{"formula": "tetragonal LaNi2BiSi", "sg": "#107", "xc": "PET-OMat-S (machine-learned potential)", "remark": "without LO-TO splitting", "highest zone-center phonon [cm-1]": 333}
{"formula": "zinc-blende InN", "case": "uniaxial strain ε = +1% along [111]", "xc": "GFN1-xTB (tight binding)", "remark": "without LO-TO splitting", "highest zone-center phonon [cm-1]": 423, "observed": "InN (F-43m): highest zone-centre phonon 457 cm⁻¹ (film, Raman scattering)"}
{"formula": "tetragonal Ba2AlTaO6", "sg": "#123", "case": "+2% (001) biaxial strain, out-of-plane dimension fixed", "xc": "GGA-PBEsol", "remark": "without LO-TO splitting", "highest zone-center phonon [cm-1]": 691}
{"formula": "hexagonal HfN", "sg": "#194", "case": "biaxially strained by -2% in the (0001) plane", "xc": "PET-MAD-S 1.6 (machine-learned potential)", "remark": "without LO-TO splitting", "highest zone-center phonon [cm-1]": 641}
{"formula": "PbSi4Ge5", "sg": "I-4m2", "xc": "SevenNet-0 (machine-learned potential)", "remark": "without LO-TO splitting", "highest zone-center phonon [cm-1]": 343}
{"formula": "NaLiS2", "sg": "P63/mmc", "xc": "LDA", "remark": "without LO-TO splitting", "highest zone-center phonon [cm-1]": 482}
{"formula": "chalcopyrite AgInSe2", "case": "+2% (001) biaxial strain, out-of-plane dimension fixed", "xc": "PET-OMat-S (machine-learned potential)", "remark": "without LO-TO splitting", "highest zone-center phonon [cm-1]": 181, "observed": "unstrained AgInSe2 (I-42d): highest zone-centre phonon 219 cm⁻¹ (single crystal, polarised far-infrared reflectivity at room temperature)"}
{"formula": "orthorhombic ordered Mg0.75Zn0.25O", "sg": "#65", "case": "-2.4% strain along the [010] axis, no transverse cell relaxation", "xc": "GGA-PBEsol", "remark": "without LO-TO splitting", "highest zone-center phonon [cm-1]": 568}
{"formula": "orthorhombic TaW3Se8", "sg": "#25", "xc": "GFN1-xTB (tight binding)", "remark": "without LO-TO splitting", "highest zone-center phonon [cm-1]": 304}
{"formula": "trigonal Al3PAsSb", "sg": "#156", "case": "+2.25% [0001]/[11-20] shear strain", "xc": "PET-OMAD-S (machine-learned potential)", "remark": "without LO-TO splitting", "highest zone-center phonon [cm-1]": 415}
{"formula": "anti-Ruddlesden-Popper Ca4Sb2O", "sg": "#139", "case": "biaxially strained by -2% in the (001) plane", "xc": "r²SCAN", "remark": "without LO-TO splitting", "highest zone-center phonon [cm-1]": 396}
{"formula": "rhombohedral ordered AlAs0.5Sb0.5", "sg": "#160", "xc": "LDA", "remark": "without LO-TO splitting", "highest zone-center phonon [cm-1]": 361}
{"formula": "rhombohedral ordered Mg0.6Zn0.4O", "sg": "#166", "xc": "SevenNet-l3i5 (machine-learned potential)", "remark": "without LO-TO splitting", "highest zone-center phonon [cm-1]": 603}
{"formula": "ceria (CeO2)", "sg": "Fm-3m", "case": "+2% uniaxial strain along [110], other dimensions held", "xc": "PBE+D3(BJ)", "remark": "without LO-TO splitting", "highest zone-center phonon [cm-1]": 411, "observed": "unstrained CeO2 (fluorite, Fm-3m): highest zone-centre phonon 465 cm⁻¹"}
{"formula": "trigonal In2AlAs2Sb", "sg": "#156", "xc": "GGA-PBEsol", "remark": "without LO-TO splitting", "highest zone-center phonon [cm-1]": 340}
{"formula": "orthorhombic Cr2O3S3", "sg": "#65", "xc": "GGA-PBEsol", "remark": "without LO-TO splitting", "highest zone-center phonon [cm-1]": 813}
{"formula": "orthorhombic Ag5PS4Cl2", "sg": "#38", "case": "biaxially strained by -1.6% in the (010) plane", "xc": "GGA-PBE", "remark": "without LO-TO splitting", "highest zone-center phonon [cm-1]": 489}
{"formula": "CuGaAsCl", "sg": "I212121", "xc": "GGA-PBE", "remark": "without LO-TO splitting", "highest zone-center phonon [cm-1]": 291}
{"formula": "trigonal TlAlPAs", "sg": "#156", "xc": "GGA-PBEsol", "remark": "without LO-TO splitting", "highest zone-center phonon [cm-1]": 373}
{"formula": "rhombohedral V2IrNiSi2", "sg": "#160", "xc": "PET-OMat-S (machine-learned potential)", "remark": "without LO-TO splitting", "highest zone-center phonon [cm-1]": 314}
{"formula": "orthorhombic Mg3SeTe2", "sg": "#44", "case": "uniaxial strain ε = +3% along [100]", "xc": "GGA-PBEsol", "remark": "without LO-TO splitting", "highest zone-center phonon [cm-1]": 276}
{"formula": "HfZrSe4", "sg": "I-4m2", "xc": "GGA-PBE", "remark": "without LO-TO splitting", "highest zone-center phonon [cm-1]": 199}
{"formula": "Y2NBr3", "sg": "Ibam", "xc": "SevenNet-l3i5 (machine-learned potential)", "remark": "without LO-TO splitting", "highest zone-center phonon [cm-1]": 583}
{"formula": "tetragonal TeMoO6", "sg": "#127", "xc": "LDA", "remark": "without LO-TO splitting", "highest zone-center phonon [cm-1]": 997}